Computed values

1. MnSn2 [I4/mcm], -0.5% uniaxial strain along [100]: PBE volume 19.7 Å³ per atom; vs observed: unstrained MnSn2 (I4/mcm): volume 20.13 Å³/atom (diffraction)
2. WSeS [Cm, No. 8]: GFN1-xTB (tight binding) volume 17.8 Å³ per atom
3. mullite-type Al4Bi2O9: PBE volume 12.4 Å³ per atom; vs observed: volume 11.90 Å³/atom (diffraction)
4. CuO [P63/mmc], at 1 GPa: PBE+D3(BJ) volume 12.3 Å³ per atom; vs observed: CuO (C2/c) at ambient pressure: volume 10.13 Å³/atom (diffraction)
5. Mo2HfCN2 [P3m1, No. 156]: r2SCAN volume 10.8 Å³ per atom
6. Na4SiCO6 [C2, No. 5], at 8 GPa: SevenNet-l3i5 (machine-learned potential) volume 11.7 Å³ per atom
7. Al2Ga4InYN8 [Pm, No. 6]: PBEsol volume 12.4 Å³ per atom
8. HfMn3Fe3Ge6 (hafnium manganese iron germanide) [P2, No. 3], uniaxial strain ε = -1% along [100]: PET-OMat-S (machine-learned potential) volume 13.9 Å³ per atom
9. In2GaN3 (indium gallium nitride) [Cm, No. 8]: PET-MAD-S 1.6 (machine-learned potential) volume 14.1 Å³ per atom
10. MgCdSSe [P3m1, No. 156], (11-20)-plane biaxial strain: +0.5%: PBE volume 26.5 Å³ per atom
11. Cu3CdS2Se2 [P3m1, No. 156], at 8 GPa: PBE volume 19.0 Å³ per atom
12. Cd2HgSTe2 [P3m1]: RPBE volume 34.5 Å³ per atom